Calculated properties

When PbZnSSe (space group No. 25) is calculated with DFT-LDA (remark: without LO-TO splitting), the highest Γ-point phonon frequency is 281 cm⁻¹.

We ran HSE03 on a sheet of TiSn2S6 (+1.5% biaxial strain in its plane) and found that its calculated band-gap energy is 1.26 eV.

When GeBiSb3Te7 (space group No. 156) (under biaxial strain of -1.5% in the (11-20) plane) is calculated with rev-vdW-DF2, the lattice constant a is 4.287 Å, the unit-cell parameter c is 23.40 Å, the ρ_calc is 6.788 g/cm^3, the nearest-neighbor distance averaged over all atoms is 3.017 Å, the d_min(Bi–first shell) is 3.053 Å and the first-shell Bi bond distance (max.) is 3.257 Å.

We ran optB88-vdW on SrSn2Sb2 (space group P-3m1) and found that its calculated band-gap energy is 0.00 eV.

When ordered Sn0.5Si0.5O2 (space group No. 3) (under biaxial strain of -1.2% in the (100) plane) is calculated with HSE06@PBE, the calculated direct band gap is 3.989 eV.

We ran GGA-PBEsol on half-Heusler TaFeSb (under biaxial strain of -0.5% in the (001) plane) and found that its hole effective mass (harmonic mean over directions) is 0.944 m_e, its ΔE vs. the undeformed cell is 1.121 meV/atom and its mean in-plane stress (negative in compression) is -2.039 GPa.

We ran PBE+D3(BJ) on AuSbPBr (space group No. 156) and found that its DOS within ~0.2 eV of EF is 0.382 states/eV per atom.

When tetragonal indium monotelluride (-1.5% uniaxial strain parallel to [110]) is calculated with GGA-PBE, the ΔE vs. the undeformed cell is 0.934 meV/atom and the σ (uniaxial, tension positive) is -0.474 GPa.

When M'-type lutetium tantalate is calculated with AM05, the hole effective mass (harmonic mean over directions) is 1.944 m_e.

We ran PET-OMat-S (machine-learned potential) on RbHg4As3 (space group P4/mmm) (remark: doubtful: it relaxed to a cell whose proportions differ from the given one's by over 8%; without LO-TO splitting) and found that its highest Γ-point phonon frequency is 175 cm⁻¹.

When MoSeTe (space group No. 6) is calculated with rev-vdW-DF2, the calculated direct band gap is 0.837 eV.

We ran PET-OMAD-S (machine-learned potential) on a two-dimensional crystal of BiSbSeTe2 (both in-plane lattice constants changed by -1%) and found that its wavenumber of the lowest-lying optical phonon at the Brillouin zone centre (negative if imaginary) is 38.05 cm⁻¹.

We ran GGA-PBE on GeHfO4 (space group No. 65) (-2.4% uniaxial strain parallel to [001]) and found that its first-shell Hf bond distance (max.) is 2.130 Å and its mean ε_trans is 0.747 %.

When ordered Hf0.5Zr0.5S2 (space group No. 164) is calculated with PBE+D3(BJ), the calculated direct band gap is 1.439 eV.

When ordered PbZr0.5Ti0.5O3 (space group No. 99) (pressure: 2.5 GPa) is calculated with PET-OMat-S (machine-learned potential), the ΔH relative to P4/mmm is -30.54 meV/atom.

We ran DFT-LDA on GeSi4C (space group No. 44) (+2% uniaxial strain parallel to [001]) and found that its lattice constant a is 3.544 Å, its lattice parameter b is 3.609 Å, its unit-cell parameter c is 15.78 Å, its ρ_calc is 3.240 g/cm^3, its nearest-neighbor distance averaged over all atoms is 2.172 Å and its d_min(Ge–first shell) is 2.115 Å.

We ran GFN1-xTB (tight binding) on a two-dimensional crystal of tungsten disulfide (both in-plane lattice constants changed by +0.75%) and found that its calculated band-gap energy is 2.01 eV.

We ran PBE+U on La2VO5 (space group I4/m) and found that its highest spin moment of any atom is 0.360 μ_B.

In experiments on NaSn2As2 (R-3m), the volume is 25.55 Å³/atom (diffraction). When NaSn2As2 (space group No. 166) is calculated with PET-OMAD-S (machine-learned potential), the cell volume per atom is 25.5 Å^3/atom.

As measured, Ti5Si3 (P63/mcm) has a volume of 15.57 Å³/atom (diffraction). We ran SevenNet-l3i5 (machine-learned potential) on pentatitanium trisilicide (space group No. 193) and found that its cell volume per atom is 15.5 Å^3/atom.

We ran RPBE on GeNb2O6 (space group No. 146) (remark: doubtful: it includes the strain energy of another functional's geometry) and found that its formation enthalpy is -2.16 eV per atom.

When ordered Ge0.375Si0.625 (space group No. 156) (under biaxial strain of -3% in the (0001) plane) is calculated with DFT-LDA, the cell volume per atom is 19.3 Å^3/atom.

As measured, KNbO3 (P4mm) has a volume of 12.98 Å³/atom (diffraction). We ran GGA-PBEsol on rhombohedral potassium niobate (space group No. 160) and found that its cell volume per atom is 12.8 Å^3/atom.

When Y2Al3BN6 (space group No. 8) is calculated with r2SCAN meta-GGA, the conduction-band effective mass is 0.47 m_e.

When C15 ScAl2 (space group No. 227) (pressure: 2.5 GPa) is calculated with PET-OMAD-S (machine-learned potential), the wavenumber of the lowest-lying optical phonon at the Brillouin zone centre (negative if imaginary) is 140.9 cm⁻¹.

As measured, Co2P (Pnma) has a volume of 10.92 Å³/atom (diffraction). We ran PET-OMat-S (machine-learned potential) on dicobalt phosphide (space group No. 225) and found that its cell volume per atom is 11.4 Å^3/atom.

When HfTi3O8 (space group Cmmm) (on the lattice of HfZr3O8) is calculated with GGA-PBEsol, the calculated direct band gap is 1.098 eV.

When ordered Ge0.25Si0.75 (space group No. 160) ((0001) plane strained biaxially by +4.5%, remaining dimensions unchanged) is calculated with PET-MAD-S 1.6 (machine-learned potential), the ΔE vs. the undeformed cell is 49.66 meV/atom and the mean in-plane stress (negative in compression) is 7.776 GPa.

When ZrMnSn2 (space group No. 25) (ferromagnetic) is calculated with r2SCAN meta-GGA, the DOS within ~0.4 eV of EF is 0.570 states/eV per atom, the spin polarisation of the electronic states near the Fermi level is -9.00 % and the highest spin moment of any atom is 3.632 μ_B.

When Nb3SeI7 (space group No. 186) (pressure: 2 GPa) is calculated with B3LYP, the calculated band-gap energy is 1.70 eV.

When SnSb2O6 (space group No. 146) is calculated with MACE-MPA-0+D3(BJ) (machine-learned potential), the wavenumber of the lowest-lying optical phonon at the Brillouin zone centre (negative if imaginary) is 88.96 cm⁻¹.

We ran DFT-LDA on a two-dimensional crystal of ordered Hf0.75Ti0.25S0.25Se1.75 and found that its valence band maximum below the vacuum level is 5.59 eV.